Calculated properties

rigid-ion Morse (force field) run on cubic perovskite calcium metastannate finished: volume per atom = 12.9 Å³/atom; vs experimental value: volume = 12.28 Å³/atom (diffraction)
SCAN run on Pb2SeSO6 (Pm) finished: volume per atom = 14.9 Å³/atom
PBEsol+D3(BJ) run on rock-salt strontium monoselenide (#225) finished: volume per atom = 28.7 Å³/atom; vs experimental value: volume = 30.23 Å³/atom (diffraction)
PET-MAD-S 1.6 (machine-learned potential) run on B1 lead monosulfide, +2.4% uniaxial strain along [001] finished: volume per atom = 27.3 Å³/atom; vs experimental value: unstrained PbS (Fm-3m): volume = 26.06 Å³/atom (250 K, diffraction)